Simulation summary

HSE06 predicts that FeRu2Co3Ga6 (C2/m) has an average DOS within approximately ±0.4 eV of the Fermi level of 0.279 states/eV per atom and an enthalpy of mixing ΔH_mix from the P4/mmm end members FeCoGa₂ and RuCoGa₂ of 97.85 meV per atom. HSE06 gives PrMn2SiGe (Cmcm) (remark: doubtful) an average DOS within approximately ±0.4 eV of the Fermi level of 0.395 states/eV per atom, a spin polarization near the Fermi level of -26.70 % and a maximum site-projected spin moment of 3.521 μ_B. HSE06 predicts that MgInZr₈Cu₂ (I4/mmm) has an average DOS within approximately ±0.4 eV of the Fermi level of 0.612 states/eV per atom, a maximum zone-centre vibrational frequency of the computational cell of 258.4 cm^-1 and an enthalpy of mixing ΔH_mix from the P4/mmm end members MgZr₄Cu and InZr₄Cu of -16.76 meV per atom. PBEsol+D3(BJ) gives Cu₂Si₂S₃O₃ (Pmm2) an average DOS within approximately ±0.4 eV of the Fermi level of 0.368 states/eV per atom and a maximum site-projected spin moment of 0.000 μ_B. r2SCAN gives SrAg₃Ga₂ (P6/mmm) an average DOS within approximately ±0.4 eV of the Fermi level of 0.412 states/eV per atom. PBEsol predicts that CoPtSi₄ (P4/mmm) (remark: doubtful) has an average DOS within approximately ±0.4 eV of the Fermi level of 0.253 states/eV per atom. LDA gives HfNb5C3N3 (P3m1) an average DOS within approximately ±0.4 eV of the Fermi level of 0.342 states/eV per atom. r2SCAN predicts that Cu₅Ag (P2/m) has an average DOS within approximately ±0.4 eV of the Fermi level of 0.294 states/eV per atom and a maximum zone-centre vibrational frequency of the computational cell of 245.6 cm^-1. HSE06 predicts that Al₃InN₂PAs (Pmm2) has an average DOS within approximately ±0.4 eV of the Fermi level of 0.073 states/eV per atom, a maximum zone-centre vibrational frequency of the computational cell of 594.2 cm^-1 and an enthalpy of mixing ΔH_mix from the Pmm2 end members In₄N₂PAs and Al₄N₂PAs of -2.204 meV per atom. SG4 gives La₂YFe₃Si₆ (C2/m) an average DOS within approximately ±0.4 eV of the Fermi level of 0.737 states/eV per atom. PBEsol predicts that Ti₃In (Fmmm) (remark: doubtful: the average over energy may be far from the value at the Fermi level itself, and can even change the other way) has an average DOS within approximately ±0.4 eV of the Fermi level of 1.143 states/eV per atom. optB88-vdW gives SrCaRu₂P₂ (Imma) an average DOS within approximately ±0.4 eV of the Fermi level of 0.570 states/eV per atom. When VMn2Ga (Fm-3m) is measured, the ordered moment is -1.28 μB (for Mn, 295 K, neutron diffraction at room temperature). PBEsol predicts that VMn2Ga (P4/mmm) (remark: doubtful) has an average DOS within approximately ±0.4 eV of the Fermi level of 0.622 states/eV per atom, a spin polarization near the Fermi level of -58.22 %, a maximum zone-centre vibrational frequency of the computational cell of 341.3 cm^-1 and a maximum site-projected spin moment of 1.452 μ_B. HISS gives Ta₂GeSi₃ (P4/nmm) an average DOS within approximately ±0.4 eV of the Fermi level of 0.219 states/eV per atom. optB88-vdW predicts that Ta2NbIrNi2 (I4mm) has an average DOS within approximately ±0.4 eV of the Fermi level of 0.919 states/eV per atom. r2SCAN+D3(BJ)-ATM+SOC gives HfZnIn₂ (C2/m) an average DOS within approximately ±0.4 eV of the Fermi level of 0.281 states/eV per atom.